According to hybrid DFT (HSE06), orthorhombic Lu2CaO4 in Cmcm has a computed VBM–CBM gap of 4.75 eV.

At the DFT (r2SCAN) level, tetragonal manganese disilicide in I4/mmm shows a lowest optical phonon frequency at Γ (imaginary shown as negative) of 284.4 1/cm.

At the DFT (PBEsol) level, an As dopant on a Si site in rhombohedral Rh3Zr2Si in R-3m (1 in 4) shows a density of electronic states g(E) within roughly 0.4 eV on either side of the Fermi level of 0.722 states/eV per atom.

According to DFT-LDA, a two-dimensional crystal of orthorhombic ordered W0.5Mo0.5S2 in Cmm2 (1 layer) has an electron affinity of 4.35 eV.

According to optB88-vdW, Rb3K2CuP2 in R-3m has an electron effective mass m* of 0.22 m_e.

At the DFT (r2SCAN) level, orthorhombic ZnSr in Pnma shows a density of electronic states g(E) within roughly 0.4 eV on either side of the Fermi level of 0.817 states/eV per atom.

At the rVV10 level, a neutral Al-on-Ni antisite defect in tetragonal AlCu2Ni in I-4m2 (32-atom cell) shows a density of electronic states g(E) within roughly 0.4 eV on either side of the Fermi level of 0.399 states/eV per atom.

According to DFT (r2SCAN), trigonal Ba3SeTe2 in P-3m1 has an electron effective mass m* of 0.40 m_e.

At the r²SCAN+D3(BJ) level, the neutral Y vacancy in trigonal Y2CI2 in P-3m1 (45-atom cell) (remark: doubtful: differences from other cells or methods may come from unequal k-meshes, smearings or other settings) shows a largest local spin magnetic moment μ_spin of 0.606 μ_B.

At the DFT (PBEsol) level, the (10-10) surface of AuIn in P63/mmc (14.9 Å film) shows a workfunction of 3.97 eV.

At the hybrid DFT (HSE06) level, Na2TiTeO6 in R-3 shows a formation energy per atom of -1.96 eV/atom.

At the DFT-LDA level, the (100) tetragonal In3Zn2 surface in P4/mbm (7.2 Å film) shows a density of electronic states g(E) within roughly 0.2 eV on either side of the Fermi level of 0.363 states/eV per atom.

At the DFT (r2SCAN) level, a (110) film of Cs2RbScF6 (about 13 Å thick (on the ordered crystal's own axes)) shows an electron affinity of 0.99 eV.

According to hybrid DFT (HSE06), orthorhombic sodium monophosphide in P212121 has a cell volume per atom of 21.3 Å³ per atom. In the lab, NaP (P212121) shows a volume of 21.60 Å³/atom (diffraction).

At the PET-OMat-S (machine-learned potential) level, tetragonal AuCuIr6Y8 in I4/mmm shows a K_0 of 110 GPa.

At the DFT (r2SCAN) level, the (100) tetragonal Zn5Pd2Ir surface in I4/mmm (3.9 Å film) (remark: doubtful) shows a density of electronic states g(E) within roughly 0.2 eV on either side of the Fermi level of 0.438 states/eV per atom.

According to HSEsol, LaRh4Sn6 in I-42m has a density of electronic states g(E) within roughly 0.4 eV on either side of the Fermi level of 0.321 states/eV per atom.

At the GW (G₀W₀@PBEsol) level, monoclinic Zn2CdMgO4 in P2/m shows a computed largest energy gap near the Fermi level of 1.913 eV and a computed gap between the highest occupied and lowest unoccupied levels of 1.913 eV.

According to DFT (r2SCAN), a C dopant on a N site (next to 1 Y and 5 Zr) in tetragonal Zr2YN3 in I4/mmm (1 in 15) has a substitutional energy of 1.48 eV.

According to mBEEF, trigonal AlBa3Sb2O9 in P-3m1 has a density of electronic states g(E) within roughly 0.4 eV on either side of the Fermi level of 0.063 states/eV per atom.

According to PBEsol+DMFT, tetragonal Zn2Ni3Mn in P4/mmm has a maximum PM-phase persistent d-shell moment of 3.583 μ_B and a largest instantaneous d-shell magnetic moment of 3.725 μ_B.

According to sX-LDA, a neutral Au-on-Ca antisite defect in trigonal AlAuCa in P31m (27-atom cell) has a density of electronic states g(E) within roughly 0.4 eV on either side of the Fermi level of 0.438 states/eV per atom.

According to DFT (r2SCAN), the (010) surface of CrAl in Pnma (4.1 Å film) has a largest local spin magnetic moment μ_spin of 1.213 μ_B.

At the DFT (r2SCAN) level, orthorhombic PdNi3PtLa in Imma shows a formation energy per atom of -0.47 eV/atom.